Calculated properties

With HISS, we obtain for hcp Al a N(E) within ~0.4 eV of EF of 0.338 states/eV per atom.
Calculations on LaTiNiAs2 (I-4m2) (cell parameters taken from SrTiNiAs2) with SCAN yield a N(E) within ~0.2 eV of EF of 0.965 states/eV per atom.
Calculations on Na2Li4PSb (Pmm2) with HSE06 yield a mass density of 2.298 g/cm^3, an average distance from each atom to its closest neighbor of 2.659 Å, a lattice parameter a of 4.488 Å, a b lattice parameter of 5.828 Å, a c lattice constant of 6.256 Å and an average distance from the Na site to its first coordination shell of 3.625 Å.
With vdW-DF3-opt1, we obtain for WRh (Pmma) a formation energy of -0.19 eV/atom.
With WC, we obtain for MoGeO2 (R-3m) ([11-20] axis strained uniaxially by -2%) (remark: doubtful) a N(E) within ~0.2 eV of EF of 0.338 states/eV per atom.
With PBEsol, we obtain for RhPdZnGa (P4mm) a N(E) within ~0.2 eV of EF of 0.326 states/eV per atom, a mean carrier speed at the Fermi energy of 5.842 10⁵ m/s, a shear modulus (VRH average) of 53.07 GPa, an aggregate Young's modulus Y (VRH) of 145.5 GPa, an elastic stiffness c11 of 216.7 GPa and an elastic stiffness c12 of 181.4 GPa.
Calculations on CrWSb4 (I422) with HSE06 yield an atomic volume of 20.9 A^3/atom.
Calculations on Ga2AlBP4 (P-42m) with LDA yield an atomic volume of 17.4 A^3/atom.
With HSE06, we obtain for Ru2O3 (Immm) a formation energy of -0.63 eV/atom.
Calculations on WTaSi2 (P-6m2) with PBEsol yield an atomic volume of 15.2 A^3/atom.
Calculations on VWAuPt (Pmmm) (on the lattice of VWRhPt) with PET-OMat-S (machine-learned potential) (remark: without LO-TO splitting) yield a highest Γ-point phonon frequency of 228 cm^-1.
With HISS, we obtain for HfTiSi (P4/nmm) ([110] axis strained uniaxially by +0.8%) a minimum optical phonon frequency ω_min at the Γ point (imaginary modes negative) of 111.0 cm^-1.
With r2SCAN, we obtain for MgHg2Zn3S6 (P3m1) a mass density of 5.093 g/cm^3, an average distance from each atom to its closest neighbor of 2.388 Å, a lattice parameter a of 3.950 Å, a c lattice constant of 19.64 Å and a S-site bond length averaged over the 4 nearest neighbours of 2.435 Å.
With r2SCAN, we obtain for ZrMn2O6 (P-31m) (remark: not the ground state) a formation energy of -2.59 eV/atom.
With PBEsol+U, we obtain for Lu2Ni2Ga (Immm) an atomic volume of 16.9 A^3/atom.
Calculations on SrGeSO6 (P312) with BEEF-vdW yield a calculated Eg (direct) of 3.663 eV.
Calculations on LaYMo2N6 (Pm) ([001] axis strained uniaxially by -2.4%) with r2SCAN yield an atomic volume of 16.0 A^3/atom.
Calculations on ordered Sr0.5Ca0.5YAu2Zn2 (C2/m) (under biaxial strain of +1.2% in the (001) plane) with PBEsol yield a minimum optical phonon frequency ω_min at the Γ point (imaginary modes negative) of 39.51 cm^-1.
With HSE06, we obtain for Cu2Zn3 (R-3m) an atomic volume of 13.3 A^3/atom.
Calculations on MgZn2S2Se (I-4m2) with PBEsol (remark: without LO-TO splitting) yield a highest Γ-point phonon frequency of 363 cm^-1.
With HSEsol, we obtain for Mo4ZrN4 (I4/m) an atomic volume of 10.7 A^3/atom.
Calculations on Ba3Hf2O7 (I4/mmm) (under biaxial strain of +0.75% in the (100) plane) with MVS yield a calculated band gap Eg of 4.35 eV.
Calculations on VMoP2 (P-3m1) with r2SCAN yield an atomic volume of 13.8 A^3/atom.
Calculations on MgZnSn2As4 (I-4) with PBEsol+D3(BJ) yield an atomic volume of 26.0 A^3/atom.
With LDA, we obtain for LaSeCl (Pmmn) a formation energy of -2.24 eV/atom.
Calculations on CdSiPAs (I212121) with PBEsol (remark: doubtful) yield a mean high-frequency relative permittivity of 12.23 and an orientationally averaged refractive index in the long-wavelength limit of 3.498.
Calculations on ScAl2N3 (I-4m2) ([001] axis strained uniaxially by +2%) with PBEsol yield a strain-induced change in total energy of 1.992 meV atom⁻¹ and an applied uniaxial stress (σ > 0 for tension) of 2.885 GPa.
Calculations on ScGaO3 (R-3c) with r2SCAN yield a reciprocal of the direction-averaged inverse hole effective mass of 1.190 m0.
With r2SCAN, we obtain for AlB3P4 (Cm) (-0.8% biaxial strain in the (010) plane) a longest P bond length in the first coordination shell of 2.284 Å and a lattice strain Δd/d0 of the (010) planes of 0.273 %.
Calculations on BaInGeH (P3m1) with LDA yield a calculated Eg (direct) of 0.467 eV.
In experiments on Ga0.4Al0.6N (alloy, wurtzite, P63mc), the band gap is 4.72 eV (film, 295 K, optical transmission). With rMGGAC, we obtain for ordered Ga0.4Al0.6N (I4/mmm) (at 6 GPa) a calculated band gap Eg of 4.07 eV.
Calculations on Cs2SrZn2S4 (C2/m) with PBEsol yield a static εr of 10.0.